Simulation summary

AlZn in #166 by r²SCAN → energy above competing phases 22 meV/atom, states at Fermi level 0.29 per eV per atom
BiRhSb in #14 by rev-vdW-DF2 → density 10.15 g/cm³, energy above competing phases -4 meV/atom, states at Fermi level 0.13 per eV per atom
Co3CuTe6 in #162 by r2SCAN+rVV10 → volume 21.1 Å³ per atom
Ag2TiS3 in P31m, Cl on S's site by r2SCAN+rVV10, against HSE06's band edges → dopant donor level below the conduction-band bottom 0.16 eV, defect's deepest level, from the nearer band edge 0.16 eV
Ba4O7(103) slab in #99 by r²SCAN → surface energy 0.59 J/m²
Al3GaTe4 in #156 by r2SCAN+rVV10 → net moment 0.00 μB per atom
Al3BaLiN4 in #2 by r2SCAN+rVV10 → energy of formation -1.36 eV per atom
Ca2Mg2O12Si3Zr in #142 by HSE → theoretical least direct gap 4.86 eV
KSbS2 in P1 by r²SCAN → density 3.07 g/cm³, energy above competing phases 45 meV/atom, cohesive energy 3.15 eV/atom [experiment: KSbS2 (monoclinic, C2/c): density 3.26 g/cm³ (X-ray density)]
CaCo2O4(111) slab in #10, no spin by r2SCAN+rVV10 → ionization potential 3.83 eV
Ca9In3O2 in #12 by r²SCAN → volume 25.8 Å³ per atom
F2InO4ScSr2 in #14 by r²SCAN → net moment 0.00 μB per atom
AcFO31Rb32Ti7(011) slab in #1 by r²SCAN (remark: perhaps lowered by a distortion) → surface energy 0.38 J/m²
Au2BaO4 in #88 by r²SCAN → bulk modulus 104 GPa
CsHf6Si10Te2 in P-4m2 by r2SCAN+rVV10 → mean surface energy of the equilibrium shape 0.63 J/m², share of the equilibrium shape on its main form of face 71 %, flatness of the equilibrium shape 4.98, elongation of the equilibrium shape 1, sphericity of the equilibrium shape 0.62, formation energy of a 5 nm particle -0.549 eV per atom
MnO5P in #62 by r2SCAN+U → energy of formation -1.84 eV per atom
AgHf2Te4 in #10 by r2SCAN+rVV10 → bulk modulus 50 GPa
FeTcV2(211) slab in #225 by r²SCAN → surface energy 2.86 J/m²
Al5GaGeTi2 in #119 by r²SCAN → net moment 0.00 μB per atom
Al3CaN5Si(102) slab in #4 by r²SCAN → surface energy 1.90 J/m²
AlCuNi2 in #51 by r²SCAN → energy of formation -0.38 eV per atom [experiment: AlCuNi2 (alloy, Pm-3m): formation enthalpy -155.6 kJ/mol (high-temperature direct reaction calorimetry)]
Ag8Cd3GdInS4Sn3Te12 in #6 by r2SCAN+rVV10 (remark: the magnetic order is undecided) → largest atomic moment 6.98 μB, magnetisation 0.08 T, lead of parallel spins over the best other order -1 meV per magnetic atom
Ba6O25Sr4V6(1-10) slab in #1 by r²SCAN → surface energy 0.66 J/m²
Ti4AgGa7Al4 in Pmmm by r²SCAN → volume 15.6 Å³ per atom
Ge16Ta7W(311) slab in #16 by RPBE → adsorption energy of H by RPBE -0.33 eV, adsorption energy of N by RPBE -0.22 eV, adsorption energy of H less that of N by RPBE -0.11 eV
Ba3Ca3CuSb2(21-30) slab in #189 by r²SCAN (remark: perhaps lowered by a distortion) → surface energy 0.56 J/m²
GeMoO10V2 in #85 by r2SCAN+U → shear modulus 34 GPa, Young's modulus 77 GPa
N8Si5Ti in #6 by r²SCAN → net moment 0.00 μB per atom
Rh7PdZn6Te in P4mm by r²SCAN → net moment 0.00 μB per atom
Cs2S5Sc4 in #2, no spin by r2SCAN+rVV10 → density 2.89 g/cm³, cohesive energy 4.94 eV/atom, states at Fermi level 0.423 per eV per atom
N4ScTi4 in #12 by r²SCAN → net moment 0.00 μB per atom
B25Rh4Zr11 in #164 by r²SCAN → net moment 0.00 μB per atom